With SCAN, we obtain for AsCNb2 MAX phase (remark: without LO-TO splitting) a highest phonon wavenumber at q = 0 (without LO–TO splitting) of 605 cm-1.
With vdW-DF3-opt2, we obtain for Ca2Fe2O5 [Pnma, orthorhombic] an orientation-averaged shear modulus G of 49.8 GPa, a polycrystalline elastic modulus E of 132 GPa, a ν (polycrystalline) of 0.328, a second-order elastic constant C11 of 185 GPa, a second-order elastic constant C12 of 94.4 GPa and a second-order elastic constant C13 of 91.4 GPa.
Calculations on post-perovskite CaO3Pt with PBE+D3 yield a heat of formation of -1.65 eV/atom.
With AM05, we obtain for C14 HfMn2 [P63/mmc] a μ_spin(Hf) of 0.00 Bohr magnetons and a μ_spin(Mn) of 0.00 Bohr magnetons.
Calculations on tetragonal Si2W with vdW-DF3-opt2 yield a bulk modulus B of 221 GPa. In the lab, it shows a bulk modulus of 222 GPa.
With r2SCAN+rVV10, we obtain for BaMn2Sb2 [I4/mmm, tetragonal] a length of lattice vector a of 4.396 Å and a cell parameter along the c axis of 14.269 Å. Experiment gives it a = 4.397, c = 14.33 Å (tetragonal ThCr2Si2-type, single crystal, 300 K, single-crystal XRD).
Calculations on InSb2S4Cl [C2/m] (on the r2SCAN+rVV10 structure) with evGW0 yield a computed Eg of 2.46 eV. Experiment gives it a band gap of 1.8 eV (UV-vis diffuse reflectance).
With HSE06 with spin-orbit coupling, we obtain for B3Ca5FO9 [Cm, monoclinic] (with r2SCAN cell and atomic positions) a computed Eg of 6.04 eV.
With BLYP, we obtain for ZrS3 [P21/m] (remark: it relaxed far from the starting structure; the highest polar mode's) a TO phonon frequency at Γ of 499 cm-1.
With HSE06, we obtain for BN [F-43m] (remark: without LO-TO splitting) a highest phonon wavenumber at q = 0 (without LO–TO splitting) of 1082 cm-1. In the lab, it shows a highest zone-centre phonon of 1054 cm⁻¹.
Calculations on α′-Ga2S3 [Cc, monoclinic] with HSE06 yield a computed smallest direct gap of 2.93 eV. In the lab, it shows a band gap of 2.8 eV.
Calculations on ε-FeSi [P213, cubic] with optB88-vdW (remark: without LO-TO splitting) yield a highest phonon wavenumber at q = 0 (without LO–TO splitting) of 458 cm-1. As measured, it has a highest zone-centre phonon of 466 cm⁻¹ (cubic, single crystal, 20 K, infrared reflectivity with Kramers-Kronig analysis).